formula & space group & functional & result & experimental value \\
\hline
H2Si2CO3 & C2 & DFT (PBE) & ρ_calc 2.06 g/cm³; E_compound − E_competing phases 24 meV atom⁻¹; cohesive energy 5.51 eV/atom & - \\
cubic cesium lithium molybdate & - & r²SCAN+rVV10 & calculated Eg 4.94 eV & optical gap = 4.2 eV (single crystal, optical absorption edge) \\
cobalt manganese fluoride (CoMnF6) & P4/mmm & r²SCAN+U & maximum atomic magnetic moment μ_max 3.12 Bohr magnetons; net magnetization 0.77 T; absolute value of the spin polarization at EF 56 %; energy by which FM order is favored over the best competing order 10 meV per magnetic atom & - \\
BiGe3Te2 & R-3m & r²SCAN+D4 & E_f -0.03 eV/atom & - \\